Compound  Space group  System  observed  Theory  Calculated band gap [eV]
AlInO$_4$Zn  Imma  -1.5% uniaxial deformation along [010]  -  HSE03  3.69
LiNaNb$_2$O$_6$  R3  (0001)-plane biaxial strain: +1.6%  -  GLLB-SC  6.49
HfMoN2  P-3m1  P-3m1 order with 25% unlike pairs  -  r2SCAN  0.00
SnGe2O6  C2  -1.2% biaxial strain in the (001) plane  -  PW91  2.73
BGaP$_2$  P$\bar{4}$m2  at the lattice parameters of AlBP$_2$  -  HSE06+D3(BJ)  1.12
WS2  P63/mmc  -2.4% uniaxial strain along [11-20]  unstrained WS2 (2H, P63/mmc): band gap 1.35 eV  GFN1-xTB (tight binding)  1.84
I$_3$S$_2$SbSn$_2$  Cmc2$_1$  -  I3S2SbSn2 (orthorhombic, Cmcm): band gap 1.65 eV  HSE06@PBE  1.28
half-Heusler TiCoSb  F-43m  +1.2% biaxial strain in the (111) plane  -  WC  0.95
Cu2CoSnSe4  C2  -  -  r2SCAN  0.17
GeSi$_2$Ti$_2$Zr  Cmmm  +1.5% uniaxial deformation along [100]  -  PBE  0.00
PtS$_2$Se$_2$Zr  Pm  -  -  PBEsol  0.29
monoclinic cobalt monogermanide  -  (001)-plane biaxial strain: +1.2%  unstrained CoGe (P213): band gap 0 eV (metallic, no gap)  PBE  0.00
AlN$_2$Y  P4/mmm  -  -  LAK  0.92
CaTiO3  P4mm  on the lattice of SrTiO3  CaTiO3 (Pnma): band gap 3.4 eV (n-type)  HSE06+D3(BJ)  3.58
orthorhombic perovskite barium titanate  -  -  BaTiO3 (tetragonal, P4mm): band gap 3.2 eV  HSE06  3.60
Al$_2$AsGaInP$_3$  Amm2  Amm2 atomic arrangement with 100% mixed pairs  -  HSE06@PBE  2.05
PbSiC2  P-4m2  -  -  MS2  1.08
Fe$_2$NiPd  P4/mmm  +3% equibiaxial strain in (001), other strain components zero  -  PBEsol  0.00
perovskite sodium antimonate  Pnma  initial structure: Pnma  NaSbO3 (ilmenite, R-3): band gap 3.6 eV  PBEsol  1.46
half-Heusler MnPdSb  -  ferromagnetically ordered  -  PBE  0.00
CGeO$_4$  P2  -  -  HSE06@PBE  5.89
defect chalcopyrite Al$_2$HgTe$_4$  -  1 GPa  -  mBJ  1.50
BiSb$_3$Te$_6$  -  2D form  -  PBEsol  0.66
A15 V3As  Pm-3n  +1.5% biaxial strain in the (110) plane, other dimensions held  unstrained V3As (A15, Pm-3n): band gap 0 eV (a metal, no gap)  B3LYP  0.00